Computed values

## BaO8S2Sr in R-3, external pressure of 10 GPa
PBEsol0+SOC results
theoretical smallest direct gap: 9.378 eV

## Cs2TlInO4 in P2/m
r²SCAN results
remark: doubtful
direction-averaged hole mass mh (harmonic mean): 1.147 m₀

## BaLa2Zn3 in P4/mmm
r²SCAN results
density: 5.920 g/cm³
average nearest-neighbor distance ⟨dNN⟩: 3.277 Å
a: 3.846 Å
lattice parameter c: 11.59 Å
average nearest-neighbor distance at the 8-coordinate Ba site: 3.545 Å

## Hf2N2Se in P-3m1
GGA-PBEsol results
theoretical energy band gap: 0.52 eV

## AsSb2Sc4Te in Cmmm
GGA-PBEsol results
N(E) within ~0.2 eV of EF: 0.346 states/eV per atom
arithmetic mean of the Voigt and Reuss shear moduli: 44.60 GPa
Young's modulus (Voigt–Reuss–Hill average): 112.0 GPa
Poisson's ratio (Voigt–Reuss–Hill average): 0.255
isotropic aggregate VP: 4.931 km/s
transverse wave speed cT in a polycrystalline solid: 2.827 km/s

## AlO6WY in P312
r²SCAN results
me*: 1.21 m₀

## AgTlTe in Pnma, +0.8% biaxial strain in the (001) plane
r²SCAN+rVV10 results
cell volume per atom: 27.8 Å^3/atom
expt.: unstrained AgTlTe (Pnma): volume 27.44 Å³/atom (diffraction)

## Co3Ni2Pt in P3m1
HSE results
remark: doubtful: the cell isn't fully relaxed
cell volume per atom: 12.8 Å^3/atom